First-principles data

[DFT (PBE)] MgCu2SiO4 (P-3m1, trigonal), pressurized to 4 GPa: volumetric strain = -3.099 %
[DFT (PBEsol)] GaP, lattice fixed to that of GaAs (remark: without LO-TO splitting): highest phonon wavenumber at q = 0 (without LO–TO splitting) = 306 1/cm [experiment: unstrained GaP (zincblende, F-43m): highest zone-centre phonon = 365 cm⁻¹ (quoted experimental phonon frequency)]
[DFT (PBEsol)] SnSi3O8 (Immm) (remark: doubtful: it includes the strain energy of another functional's geometry): ΔHf = -2.37 eV per atom
[MACE-MPA-0 (machine-learned potential)] Hf5GaSn3 (P6_3/mcm, hexagonal), -1.5% strain applied along the [1-100] axis: total energy per atom referenced to zero strain = 3.012 meV atom⁻¹, uniaxial stress σ (positive in tension) = -3.122 GPa